Simulation summary

Task: estimate the DD-r²SCANH result for Si on the N site (site 4 of 5) in ScAl4N5 in Cm (substituted fraction x = 1/15) (remark: doubtful).
Answer: calculated largest spacing between adjacent energy levels near the Fermi level 1.984 eV
Experimentally, Sc0.20Al0.80N (wurtzite, P63mc) has a band gap of 5.4 eV (film, optical absorption).

Q: What does r²SCAN+rVV10 give for Sb on the Hf site in 1T-hafnium ditelluride in P-3m1 (substituted fraction x = 1/9) (remark: doubtful)?
A: The substitution energy is 2.96 eV.

Task: estimate the MS1 result for Au substituting for Mg in MgTiF6 in R-3 (1 in 4).
Answer: total magnetic moment per cell 1 Bohr magnetons and largest local spin magnetic moment μ_spin 0.684 Bohr magnetons

Task: estimate the DFT-HSE06 result for Ca2Zn7Ga in P-4m2.
Answer: density of states within about 0.4 eV of the Fermi energy 0.350 states/eV per atom

Q: What does DFT-r2SCAN give for Ru on the Al site in Zr3AlC2 MAX phase (substituted fraction x = 1/6)?
A: The substitution energy is 1.08 eV.

Task: estimate the DFT (LDA) result for Hf2Zr2MoC5 in R3m.
Answer: density of states within about 0.4 eV of the Fermi energy 0.250 states/eV per atom

Q: What does rVV10 give for a neutral Ta vacancy in Ta2Sn3Se10 in P-1 (pure-element reservoirs, 30-atom supercell)?
A: The defect formation energy is 3.26 eV.

Task: estimate the PBEsol+DMFT result for Ti6Al3C2N in P6322.
Answer: calculated E_gap 0.00 eV

Q: What does DFT-HSE06 give for the Y5Bi4Te(110) surface in I4/m (13.9 Å slab)?
A: The density of states within about 0.2 eV of the Fermi energy is 0.220 states/eV per atom.

Q: What does HISS give for the Pb4SnS5(110) surface in I4/m (13.1 Å slab) (remark: doubtful: it includes the strain energy of another functional's geometry)?
A: The surface energy σ is 0.18 J m⁻².

Q: What does HISS give for the iridium tetrafluoride(100) surface in Fdd2 (11.7 Å slab)?
A: The magnetic moment per atom is 0.36 μB/atom.

Q: What does DFT-r2SCAN give for the (111) surface of V in Fd-3m (9.9 Å film)?
A: The surface energy σ is 2.94 J m⁻².
In the lab, V (bcc, Im-3m) shows a mean surface energy of 2.5 J/m².

Task: estimate the vdW-DF3-opt2 result for a neutral Se vacancy in Pb2SeTe in I41/amd (32-atom cell, from the pure elements) (remark: doubtful).
Answer: defect formation energy 2.43 eV

Task: estimate the DFT-HSE06 result for the Y2PbTe4(001) surface in C2/m (13.6 Å slab).
Answer: calculated E_gap 0.88 eV

Q: What does DFT-PBEsol give for vanadium on the Sn site in a sheet of HfSnPtSe6 (substituted fraction x = 1/4)?
A: The vacuum work function is 5.47 eV.

Q: What does HSE12s give for Sn5O6 in P21/c?
A: The calculated largest spacing between adjacent energy levels near the Fermi level is 2.070 eV and the calculated occupied-unoccupied gap is 2.070 eV.

Task: estimate the DFT-r2SCAN result for the Ag3Zn4Al4(100) surface in P-1 (9.4 Å slab).
Answer: surface energy σ 1.05 J m⁻²

Task: estimate the vdW-DF-cx result for Y2Rh2Zn in Immm (remark: doubtful: it includes the strain energy of another functional's geometry).
Answer: E_form -0.75 eV atom⁻¹

Task: estimate the DFT-HSE06 result for Mg on the Ag site in La4Pt3Ag in Pmm2 (substituted fraction x = 1/4).
Answer: density of states within about 0.4 eV of the Fermi energy 0.655 states/eV per atom

Task: estimate the rMS-RPBEl result for CrN in I4/m (remark: doubtful: it includes the strain energy of another functional's geometry).
Answer: E_form -0.12 eV atom⁻¹
When CrN (Fm-3m) is measured, the formation enthalpy is -29.8 kcal/mol, or -0.646 eV/atom (298 K).

Q: What does DFT-HSE06 give for Sn2TiO4 in P42/mbc (remark: doubtful: it includes the strain energy of another functional's geometry)?
A: The E_form is -2.07 eV atom⁻¹.

Task: estimate the MS1 result for MgHfNi2Bi2 in I-42d (remark: doubtful: it includes the strain energy of another functional's geometry).
Answer: E_form -0.39 eV atom⁻¹

Task: estimate the PET-OMat-S (machine-learned potential) result for HfZrTa2Si2 in I4mm.
Answer: minimum optical phonon frequency ω_min at the Γ point (imaginary modes negative) 102.8 cm⁻¹

Task: estimate the DFT-r2SCAN result for neutral interstitial Y in Y4Sb3S in Cmmm (pure-element reservoirs, 32-atom supercell).
Answer: defect formation energy 3.48 eV

Q: What does HISS give for the (100) surface of In2AsSb in P4/nmm (8.5 Å film)?
A: The calculated E_gap is 0.00 eV.
Experimentally, InAs0.50Sb0.50 (alloy, zinc blende, F-43m) has a band gap of 0.11 eV (film, 5 K, magneto-infrared transmission).

Q: What does OFR2 give for the HfRuSi(100) surface in Pnma (15.9 Å slab)?
A: The calculated E_gap is 0.00 eV.

Task: estimate the DFT-PBEsol result for a neutral S vacancy (next to 2 La, 1 Na and 3 Sr) in NaSr2LaS4 in P2/m (pure-element reservoirs, 32-atom supercell).
Answer: defect formation energy 4.76 eV

Task: estimate the DFT-HSE06 result for ZrCo2Ni4 in I4/mmm (remark: doubtful: it includes the strain energy of another functional's geometry).
Answer: E_form -0.18 eV atom⁻¹

Q: What does MACE-MPA-0 (machine-learned potential) give for La3Pt4Ge2Si2 in Immm?
A: The volume is 21.1 Å^3/atom.

Q: What does BEEF-vdW give for the (100) surface of Fr2MoOCl5 in I4mm (10.9 Å film)?
A: The largest local spin magnetic moment μ_spin is 0.833 Bohr magnetons.

Task: estimate the WC result for the Y2IrNi(110) surface in Fm-3m (11.9 Å slab) (remark: doubtful: it includes the strain energy of another functional's geometry).
Answer: surface energy σ 1.33 J m⁻²

Task: estimate the r²SCAN+rVV10 result for a neutral S vacancy in TiPtSTe3 in P3m1 (24-atom cell).
Answer: density of states within about 0.4 eV of the Fermi energy 0.330 states/eV per atom, degree of spin polarisation around EF 35.01 %, total magnetic moment per cell 2.355 Bohr magnetons and largest local spin magnetic moment μ_spin 0.717 Bohr magnetons